DFT results

formula	space group	system	functional	remark	volume per atom [Å^3/atom]	measured
Nb5V2	I4/mmm	-3.6% biaxial strain in the (001) plane	SevenNet-l3i5 (machine-learned potential)	-	16.6	-
tetragonal Fe2Rh5Pd	I4/mmm, no. 139	-	MACE-MPA-0 (machine-learned potential)	-	14.1	-
rhombohedral Sc4PdAg2Ga	R-3m, no. 166	-	r2SCAN	-	19.1	-
monoclinic W2Mo2SeTe7	Cm, no. 8	+1% biaxial strain parallel to (100)	rev-vdW-DF2	-	25.2	-
monoclinic KO2I	C2/c, no. 15	-	PBEsol	-	21.1	-
W3Ir2Ni	P4/mmm	-	PET-OMat-S (machine-learned potential)	-	14.6	-
hexagonal Sr2Au2PAs	P-6m2, no. 187	[11-20] axis strained uniaxially by +2.4%	WC	-	23.8	-
LuCu2O4	I41/a	-1% uniaxial strain along [001]	r2SCAN	-	10.5	-
tetragonal Ir8Ni	I4/mmm, no. 139	[100] axis strained uniaxially by -0.75%	GFN1-xTB (tight binding)	-	15.1	-
orthorhombic Cr2Fe	Fmmm, no. 69	-	PBEsol	-	11.0	-
In3Al2P3As2	R3m	-	HSE06	-	24.5	-
monoclinic Na4NiO4	C2/m, no. 12	-	r2SCAN	-	12.8	-
rhombohedral TlBiCl6	R-3m, no. 166	-	PBEsol	-	32.2	-
trigonal Ca2H3Br	P-3m1, no. 164	[0001] axis strained uniaxially by +1.6%	PBEsol	-	14.6	-
Nb2Co4Si3	P-3m1	-	r2SCAN	-	12.7	-
trigonal Ba2CaS3	P-3m1, no. 164	-	SevenNet-0 (machine-learned potential)	-	29.9	-
orthorhombic GaAl3P2Sb2	Amm2, no. 38	[001] axis strained uniaxially by -3%	r2SCAN	-	24.3	-
SrCaO2	P-3m1	-	rigid-ion Morse (force field)	-	15.3	-
body-centered cubic silver	-	-	MACE-MPA-0 (machine-learned potential)	-	18.3	Ag (Fm-3m): volume = 17.05 Å³/atom (293 K, diffraction)
CuInO2	C2	-	MACE-MPA-0 (machine-learned potential)	doubtful: it relaxed to a cell whose proportions differ from the given one's by over 8%	14.7	CuInO2 (R-3m): volume = 13.60 Å³/atom (diffraction)
rhombohedral Pd6Se	R-3m, no. 166	-	GFN1-xTB (tight binding)	-	15.7	-
tetragonal Fe3Ni5	P4/mmm, no. 123	-	EAM (force field)	-	10.4	-
Sn2STe	Amm2	-	SCAN+rVV10	-	28.0	-
orthorhombic ZrTaVMoS8	Pmm2, no. 25	-	rVV10	-	19.8	-